Task: estimate the revPBE result for cubic Co3O4.
Answer: elastic stiffness coefficient c33 283 GPa, elastic stiffness coefficient c44 92.3 GPa and elastic stiffness coefficient c66 92.3 GPa

Task: estimate the vdW-DF-cx result for wolframite InTaO4 (P2/c).
Answer: elastic stiffness coefficient c33 291 GPa, elastic stiffness coefficient c44 73.9 GPa and elastic stiffness coefficient c66 72.9 GPa

Q: What does SCAN give for zincblende BAs?
A: The elastic stiffness coefficient c33 is 292 GPa, the elastic stiffness coefficient c44 is 159 GPa and the elastic stiffness coefficient c66 is 159 GPa.
In the lab, it shows a C44 of 149 GPa (zinc blende, single crystal, 300 K, picosecond ultrasonics with literature bulk modulus).

Task: estimate the SCAN result for L12 ZrRh3.
Answer: elastic stiffness coefficient c33 362 GPa, elastic stiffness coefficient c44 159 GPa and elastic stiffness coefficient c66 159 GPa

Q: What does PBE0 give for cubic NaBrO3 (#198)?
A: The elastic stiffness coefficient c33 is 51.6 GPa, the elastic stiffness coefficient c44 is 16.2 GPa and the elastic stiffness coefficient c66 is 16.2 GPa.
Experiment gives it a C44 of 15.1 GPa (298 K, ultrasonic pulse superposition).

Task: estimate the B3LYP result for hcp Tm (#194).
Answer: elastic stiffness coefficient c33 78.1 GPa, elastic stiffness coefficient c44 26.5 GPa and elastic stiffness coefficient c66 29.7 GPa
When it is measured, the C33 is 81.5 GPa (ultrasonic velocities at room temperature) and the C44 is 28.2 GPa (ultrasonic velocities at room temperature).

Task: estimate the rVV10 result for bcc Mo.
Answer: elastic stiffness coefficient c33 448 GPa, elastic stiffness coefficient c44 104 GPa and elastic stiffness coefficient c66 104 GPa
As measured, it has a C44 of 110 GPa (bcc, single crystal, 298 K).

Task: estimate the r²SCAN result for eta-TiNi3 (#194).
Answer: elastic stiffness coefficient c33 401 GPa, elastic stiffness coefficient c44 92.5 GPa and elastic stiffness coefficient c66 111 GPa

Q: What does r²SCAN give for cubic gadolinium boride GdB6 (#221)?
A: The elastic stiffness coefficient c33 is 489 GPa, the elastic stiffness coefficient c44 is 55.4 GPa and the elastic stiffness coefficient c66 is 55.4 GPa.
As measured, it has a C44 of 42 GPa (single crystal, 200 K, ultrasonic).

Q: What does BLYP give for Ta4AlC3 (P63/mmc)?
A: The elastic stiffness coefficient c33 is 379 GPa, the elastic stiffness coefficient c44 is 116 GPa and the elastic stiffness coefficient c66 is 146 GPa.

Q: What does revPBE+D3 give for cubic lanthanum iron antimonide LaFe4Sb12 (#204)?
A: The elastic stiffness coefficient c33 is 228 GPa, the elastic stiffness coefficient c44 is 50.2 GPa and the elastic stiffness coefficient c66 is 50.2 GPa.

Task: estimate the BEEF-vdW result for L12 Zr3Al.
Answer: elastic stiffness coefficient c33 149 GPa, elastic stiffness coefficient c44 76.4 GPa and elastic stiffness coefficient c66 76.4 GPa

Task: estimate the r2SCAN+D3 result for A15 Cr3Si.
Answer: elastic stiffness coefficient c33 425 GPa, elastic stiffness coefficient c44 157 GPa and elastic stiffness coefficient c66 157 GPa
In the lab, it shows a C44 of 129 GPa.

Task: estimate the MS2 result for bismuthinite (Bi2S3).
Answer: elastic stiffness coefficient c33 62.7 GPa, elastic stiffness coefficient c44 31.3 GPa and elastic stiffness coefficient c66 5.6 GPa

Q: What does GGA-PBEsol give for hexagonal cesium manganese bromide CsMnBr3 (#194)?
A: The elastic stiffness coefficient c33 is 39.6 GPa, the elastic stiffness coefficient c44 is 3.9 GPa and the elastic stiffness coefficient c66 is 8.9 GPa.
In experiments on it, the C33 is 39.3 GPa (single crystal, 298 K, ultrasonic phase comparison) and the C44 is 2.9 GPa (single crystal, 298 K, ultrasonic phase comparison).

Task: estimate the vdW-DF-cx result for hexagonal La2O3 (P-3m1).
Answer: elastic stiffness coefficient c33 131 GPa, elastic stiffness coefficient c44 67.0 GPa and elastic stiffness coefficient c66 41.7 GPa

Task: estimate the rVV10 result for InVO4-III.
Answer: elastic stiffness coefficient c33 137 GPa, elastic stiffness coefficient c44 43.1 GPa and elastic stiffness coefficient c66 32.5 GPa

Q: What does r²SCAN give for wurtzite GaN?
A: The elastic stiffness coefficient c33 is 396 GPa, the elastic stiffness coefficient c44 is 96.2 GPa and the elastic stiffness coefficient c66 is 112 GPa.
Measurements on it find a C33 of 398 GPa (wurtzite, single crystal, bulk), a C44 of 105 GPa (single crystal, 300 K) and a C66 of 123 GPa (give or take 10).

Task: estimate the BLYP result for orthorhombic BaV2O6·H2O (#19) (remark: it relaxed far from the starting structure).
Answer: elastic stiffness coefficient c33 18.5 GPa, elastic stiffness coefficient c44 8.4 GPa and elastic stiffness coefficient c66 19.6 GPa

Task: estimate the PBE+D3 result for sapphire (Al2O3).
Answer: elastic stiffness coefficient c33 465 GPa, elastic stiffness coefficient c44 140 GPa and elastic stiffness coefficient c66 155 GPa
Experiment gives it a C33 of 499.11 GPa (trigonal, single crystal, 300 K), a C44 of 147 GPa (trigonal, single crystal, 298 K, adiabatic) and a C66 of 167 GPa (trigonal, single crystal).

Task: estimate the PBE0 result for B2 TmZn.
Answer: elastic stiffness coefficient c33 107 GPa, elastic stiffness coefficient c44 60.2 GPa and elastic stiffness coefficient c66 60.2 GPa
As measured, it has a C44 of 52.2 GPa (300 K).

Q: What does r2SCAN+D4 give for CeS (Fm-3m)?
A: The elastic stiffness coefficient c33 is 202 GPa, the elastic stiffness coefficient c44 is 26.8 GPa and the elastic stiffness coefficient c66 is 26.8 GPa.

Task: estimate the optB86b-vdW result for cubic Nb3Sn.
Answer: elastic stiffness coefficient c33 230 GPa, elastic stiffness coefficient c44 28.6 GPa and elastic stiffness coefficient c66 28.6 GPa
As measured, it has a C44 of 40.8 GPa (A15).

Task: estimate the LAK result for rock-salt AgBr (Fm-3m).
Answer: elastic stiffness coefficient c33 57.4 GPa, elastic stiffness coefficient c44 9.4 GPa and elastic stiffness coefficient c66 9.4 GPa
Measurements on it find a C44 of 7.2 GPa (rock-salt, single crystal, 300 K).

Q: What does HSE06+D3 give for skutterudite RhSb3?
A: The elastic stiffness coefficient c33 is 229 GPa, the elastic stiffness coefficient c44 is 58.3 GPa and the elastic stiffness coefficient c66 is 58.3 GPa.

Task: estimate the optB88-vdW result for Li2GeO3 (Cmc21).
Answer: elastic stiffness coefficient c33 135 GPa, elastic stiffness coefficient c44 51.2 GPa and elastic stiffness coefficient c66 36.7 GPa

Task: estimate the HSE06+D3 result for trigonal Ca3Ga3TaSi2O14 (#150).
Answer: elastic stiffness coefficient c33 241 GPa, elastic stiffness coefficient c44 35.2 GPa and elastic stiffness coefficient c66 42.0 GPa
Experimentally, it has a C33 of 227.3 GPa (296 K, at constant electric field), a C44 of 41.5 GPa (impedance and pulse-echo) and a C66 of 40.6 GPa (impedance and pulse-echo).

Q: What does r²SCAN give for MgAl2O4 spinel (#227)?
A: The elastic stiffness coefficient c33 is 287 GPa, the elastic stiffness coefficient c44 is 155 GPa and the elastic stiffness coefficient c66 is 155 GPa.
In the lab, MgAl2O4 (Fd-3m) shows a C44 of 157.58 GPa (spinel, single crystal, 298 K).

Q: What does r2SCANh give for wolframite-type MgWO4 (P2/c)?
A: The elastic stiffness coefficient c33 is 306 GPa, the elastic stiffness coefficient c44 is 78.9 GPa and the elastic stiffness coefficient c66 is 44.6 GPa.

Task: estimate the r2SCAN+rVV10 result for cubic Laves phase YAl2.
Answer: elastic stiffness coefficient c33 192 GPa, elastic stiffness coefficient c44 64.1 GPa and elastic stiffness coefficient c66 64.1 GPa

Task: estimate the revTPSS result for rocksalt YbTe.
Answer: elastic stiffness coefficient c33 122 GPa, elastic stiffness coefficient c44 19.6 GPa and elastic stiffness coefficient c66 19.6 GPa

Task: estimate the MS2 result for cubic lanthanum boride LaB6 (#221).
Answer: elastic stiffness coefficient c33 503 GPa, elastic stiffness coefficient c44 89.7 GPa and elastic stiffness coefficient c66 89.7 GPa
When it is measured, the C44 is 90.1 GPa (single crystal, 300 K, sound velocity).